Measurements on NaF (Fm-3m) find a volume of 12.49 Å³/atom (341 K, diffraction). Calculations on rock-salt NaF with DFT-LDA yield a V/N of 11.6 Å3/atom.
With GGA-PBEsol, we obtain for rhombohedral SiSn (space group R3̄m) a V/N of 26.6 Å3/atom.
With PBEsol+D3, we obtain for tetragonal Mg₃STe₂ (space group I4̄m2) a V/N of 28.8 Å3/atom.
In the lab, SiC (P63mc) at ambient pressure shows a volume of 10.34 Å³/atom (diffraction). With PET-MAD-S 1.6+D3(BJ) (machine-learned potential), we obtain for 2H-SiC (P = 6 GPa) a V/N of 10.0 Å3/atom.